Calculated properties

compound	space group	case	theory	remark	result	observed
ThSi2-type yttrium disilicide	No. 141	Ti-on-Y substitution (TiY), 1 of 10 replaced	AM05	doubtful: it includes the strain energy of another functional's geometry	substitution energy E_sub 1.8 eV	-
Be2H4BNO3F2	No. 146	Ge-on-B substitution (GeB), 1 of 4 replaced	HSE06+D3	-	calculated widest gap in the density of states around EF 3.210 eV; calculated HOMO-LUMO gap 2.626 eV; net μ_spin per cell 1 Bohr magnetons; largest on-site spin moment 0.369 Bohr magnetons	undoped Be2H4BNO3F2 (R32): optical gap 8.12 eV (UV absorption edge)